{"formula": "KLaTi2O6 (potassium lanthanum titanium oxide)", "sg": "No. 123", "xc": "GGA-PBEsol", "lattice parameter a [angstrom]": 3.886, "unit cell dimension c [angstrom]": 7.805, "density ρ [g/cm^3]": 5.208, "mean nearest-neighbor separation [angstrom]": 2.092, "shortest K nearest-neighbour distance [angstrom]": 2.748, "largest K–ligand distance in the first coordination shell [angstrom]": 2.874}
{"formula": "HfB2 (hafnium boride)", "sg": "No. 191", "case": "using the TiB2 cell parameters", "xc": "GGA-PBE", "calculated bandgap [eV]": 0.00, "experimental value": "unstrained HfB2 (P6/mmm): band gap 0 eV (a metal, no gap)"}
{"formula": "intermetallic Nb3W3Co6Ag", "sg": "No. 8", "xc": "r2SCAN+SOC", "calculated bandgap [eV]": 0.00}
{"formula": "CHfN2Zr2", "sg": "No. 156", "case": "(11-20)-plane biaxial strain: -1%", "xc": "PET-OMAD-S (machine-learned potential)", "volume per atom [Å³/atom]": 11.8}
{"formula": "CGe2O2", "case": "free-standing 2D crystal, ε_biax = +1.5% in plane", "xc": "GGA-PBEsol", "frequency of the lowest Γ-point optical mode (negative values denote imaginary frequencies) [cm⁻¹]": 170.8}
{"formula": "Mn4Sb5Si3", "sg": "No. 115", "xc": "GGA-PBE", "formation enthalpy [eV/atom]": 0.07}
{"formula": "GeS4Si", "sg": "No. 82", "case": "+3.6% strain along [110], no Poisson relaxation", "xc": "HSE", "calculated bandgap [eV]": 3.58}
{"formula": "Tl2Al2SO3", "sg": "R-3m", "case": "on the lattice of Cs2Al2SO3", "xc": "GGA-PBE", "mean nearest-neighbor separation [angstrom]": 2.252, "average of the 23 shortest interatomic distances from the Tl site [angstrom]": 3.780}
{"formula": "GaAlAs2 (gallium aluminum arsenide)", "sg": "No. 160", "case": "(0001)-plane biaxial strain: -2.4%", "xc": "GFN1-xTB (tight binding)", "volume per atom [Å³/atom]": 22.1}
{"formula": "Cs2LiGaH4F2", "sg": "C2/m", "case": "-1% uniaxial strain along [001]", "xc": "HSE06@PBE", "calculated Eg^dir [eV]": 3.613}
{"formula": "HfZr2N3 (hafnium zirconium nitride)", "sg": "No. 164", "xc": "SevenNet-l3i5 (machine-learned potential)", "single-crystal elastic constant C44 [GPa]": 145.8, "Poisson's ratio from the Hill-averaged bulk and shear moduli": 0.285, "speed of sound (longitudinal, polycrystalline) [km s⁻¹]": 6.687, "S-wave velocity of the polycrystalline material [km s⁻¹]": 3.667, "Debye temperature from elastic constants [K]": 530.2}
{"formula": "Hg2Se2SnTe", "sg": "No. 156", "case": "under 1.5 GPa pressure", "xc": "GGA-PBE", "lattice parameter a [angstrom]": 4.200, "density ρ [g/cm^3]": 8.572, "mean nearest-neighbor separation [angstrom]": 2.925, "average of the 6 shortest interatomic distances from the Hg site [angstrom]": 2.953}
{"formula": "Sr3InCoO6 (strontium indium cobalt oxide)", "sg": "No. 167", "xc": "PBE+U", "maximum local spin moment [μB]": 0.000}
{"formula": "antiperovskite Ca3SnO", "sg": "Pm-3m", "xc": "GGA-PBEsol", "density ρ [g/cm^3]": 3.877, "mean nearest-neighbor separation [angstrom]": 2.588, "lattice parameter a [angstrom]": 4.779, "average of the 12 shortest interatomic distances from the Sn site [angstrom]": 3.380, "experimental value": "a = 4.827 Å (single crystal, 295 K, single-crystal X-ray diffraction)"}
{"formula": "HfMoNbO8Zr", "sg": "No. 3", "xc": "CHGNet 0.3.0 (machine-learned potential)", "frequency of the lowest Γ-point optical mode (negative values denote imaginary frequencies) [cm⁻¹]": 59.17}
{"formula": "GeNi2Si", "sg": "No. 11", "case": "under 2.5 GPa pressure", "xc": "DFT-LDA", "density of states N(E) averaged over approximately EF ± 0.2 eV [states/eV per atom]": 0.283}
{"formula": "D8m Mo5Si3", "case": "ε_biax = +1% in the (001) plane, all other strains zero", "xc": "MACE-MPA-0 (machine-learned potential)", "strain energy [meV/atom]": 6.013, "average in-plane normal stress (+ tensile, − compressive) [GPa]": 6.524}
{"formula": "NiCu2Al", "sg": "Cmmm", "case": "+1.5% biaxial strain in the (010) plane", "xc": "EAM (force field)", "remark": "doubtful: it relaxed to a cell whose proportions differ from the given one's by over 8%", "volume per atom [Å³/atom]": 12.9}
{"formula": "AuGaSSe", "sg": "No. 156", "case": "using the AuAlSSe cell parameters", "xc": "PBE+D3(BJ)", "density of states N(E) averaged over approximately EF ± 0.2 eV [states/eV per atom]": 0.219, "Fermi velocity averaged over the Fermi surface [10⁵ m/s]": 2.817}
{"formula": "Rh3Pb2S2 (rhodium lead sulfide)", "sg": "No. 166", "case": "ε_biax = +2% in the (0001) plane, all other strains zero", "xc": "MACE-MPA-0 (machine-learned potential)", "strain energy [meV/atom]": 8.604, "average in-plane normal stress (+ tensile, − compressive) [GPa]": 3.317}
{"formula": "double perovskite Ba2CoO6W", "xc": "PBE+U", "formation enthalpy [eV/atom]": -2.62}
{"formula": "intermetallic FeCo6Pt", "sg": "No. 123", "case": "(110)-plane biaxial strain: -1.5%", "xc": "GGA-PBEsol", "volume per atom [Å³/atom]": 11.1}
{"formula": "Br2MnO2Ti", "sg": "No. 25", "case": "(001)-plane biaxial strain: -1%", "xc": "rev-vdW-DF2", "remark": "doubtful: the gap is so narrow that the bands may be crossed or inverted", "calculated bandgap [eV]": 0.03}
{"formula": "CsRb3Se6 (cesium rubidium selenide)", "sg": "No. 8", "xc": "revPBE", "orientationally averaged effective hole mass (harmonic average) [m_0]": 1.627}
{"formula": "Re2S3Te", "sg": "No. 156", "xc": "RPBE", "magnetic moment [Bohr magnetons per atom]": 0.06}
{"formula": "RbCdF3 (rubidium cadmium fluoride)", "sg": "No. 221", "case": "(110)-plane biaxial strain: -0.75%", "xc": "GGA-PBE", "volume per atom [Å³/atom]": 18.1}
{"formula": "RbFe2Se3 (rubidium iron selenide)", "sg": "No. 63", "case": "using the CsFe2Se3 cell parameters", "xc": "GGA-PBE", "remark": "doubtful", "density of states N(E) averaged over approximately EF ± 0.4 eV [states/eV per atom]": 0.675}
{"formula": "O12Si3Sn2Zr", "sg": "No. 1", "xc": "HSE03", "calculated Eg^dir [eV]": 3.901}
{"formula": "AlInN2 (aluminum indium nitride)", "sg": "No. 8", "xc": "HSE", "calculated Eg^dir [eV]": 2.348, "experimental value": "Al0.5In0.5N (alloy, wurtzite, P63mc): optical gap 2.56 eV (film, sputtered on sapphire, degenerate n-type 10^20-10^21 cm-3, Burstein-Moss shifted)"}
{"formula": "Pd2Si (palladium silicide)", "sg": "No. 139", "xc": "PET-OMat-S (machine-learned potential)", "remark": "doubtful", "shear modulus (VRH average) [GPa]": 34.63, "Hill Young's modulus EH [GPa]": 96.76, "single-crystal elastic constant C11 [GPa]": 204.0, "single-crystal elastic constant C12 [GPa]": 125.6, "single-crystal elastic constant C13 [GPa]": 138.4, "single-crystal elastic constant C33 [GPa]": 195.6}
{"formula": "galena (PbS)", "xc": "GW (G0W0 from PBE)", "calculated Eg^dir [eV]": 0.537, "experimental value": "smallest direct gap 0.41 eV (rocksalt, 300 K, direct)"}
{"formula": "LiLaSn2O6 (lithium lanthanum tin oxide)", "sg": "No. 123", "xc": "MACE-MPA-0 (machine-learned potential)", "shear modulus (VRH average) [GPa]": 72.31, "Hill Young's modulus EH [GPa]": 187.1, "single-crystal elastic constant C11 [GPa]": 283.2, "single-crystal elastic constant C12 [GPa]": 72.72, "single-crystal elastic constant C13 [GPa]": 96.36, "single-crystal elastic constant C33 [GPa]": 262.6}